Calculated properties

We ran PBE+D3(BJ) on orthorhombic silicon disulfide (Ibam, No. 72) (+2.4% (001) biaxial strain, out-of-plane dimension fixed) and found that its conduction-band effective mass is 0.93 m_e.

We ran PET-OMat-S (machine-learned potential) on Mo2Re (Fmmm, No. 69) (+2% (001) biaxial strain) and found that its mean atomic volume is 15.9 Å^3/atom.

When a two-dimensional structure of NiO8I2 is calculated with GGA-PBEsol, the conduction band minimum below the vacuum level is 7.20 eV.

When strontium fluoride (Pnma, No. 62) is calculated with PET-OMAD-S (machine-learned potential), the mean atomic volume is 14.5 Å^3/atom. In the lab, SrF2 (Fm-3m) shows a volume of 15.54 Å³/atom (diffraction).

We ran GGA-PBEsol on LuGaO3 (P63/mmc) (-3.6% uniaxial strain along [1-100]) and found that its average strain perpendicular to the loading direction is 1.252 %.

When MgSnAs2 (R3m, No. 160) (+1.5% [11-20] uniaxial strain, lateral dimensions fixed) is calculated with GGA-PBE (remark: doubtful), the electronic density of states near the Fermi level (within about 0.2 eV) is 0.085 states/eV per atom.

When CoNi3Ge2Si2 (Pm) is calculated with WC (remark: doubtful: it includes the strain energy of another functional's geometry), the enthalpy of formation is -0.45 eV atom⁻¹.

We ran GGA-PBE on ordered Al0.5Ga0.5P (P-4m2, No. 115) (-1.5% [110] uniaxial strain) and found that its lowest zone-center optical phonon frequency (negative if imaginary) is 121.6 1/cm.

When Ba2ZrSnO6 (P4/mmm, No. 123) (-0.5% (001) biaxial strain) is calculated with GGA-PBEsol, the lowest zone-center optical phonon frequency (negative if imaginary) is 89.15 1/cm.

We ran GGA-PBEsol on ordered Ge0.6Si0.4 (R3m, No. 160) and found that its mean atomic volume is 21.7 Å^3/atom.

When Zr2CoCu (Pm, No. 6) is calculated with GGA-PBE, the electronic density of states near the Fermi level (within about 0.2 eV) is 0.888 states/eV per atom and the Fermi velocity averaged over the Fermi surface is 2.327 10⁵ m/s.

When SnSi2O6 (C222, No. 21) (under an applied pressure of 4 GPa) is calculated with GGA-PBEsol, the conduction-band effective mass is 0.62 m_e.

We ran GGA-PBEsol on HfZrTiN3 (Imm2) (-1.5% uniaxial strain along [100]) and found that its electronic density of states near the Fermi level (within about 0.2 eV) is 0.372 states/eV per atom, its strain energy is 3.118 meV atom⁻¹ and its tension-positive uniaxial stress is -5.893 GPa.

When Pb2SnTiO6 (P2_1/c, No. 14) (-1.5% (001) biaxial strain) is calculated with PET-OMAD-S (machine-learned potential), the strain energy is 5.437 meV atom⁻¹ and the average in-plane stress (tensile positive) is -4.671 GPa.

We ran PBE+D3(BJ) on BiSb3Se2Te4 (Cm, No. 8) and found that its d_min(Sb–first shell) is 2.805 Å and its maximum distance from Sb to its first-shell neighbors is 3.124 Å.

We ran PBE+D3(BJ) on WMoS3Se (P3m1, No. 156) (-1% (0001) biaxial strain) and found that its cell length a is 3.148 Å, its lattice constant c is 24.62 Å, its density is 7.153 g/cm^3, its average nearest-neighbor distance is 2.429 Å, its d_min(W–first shell) is 2.406 Å and its maximum distance from W to its first-shell neighbors is 2.407 Å.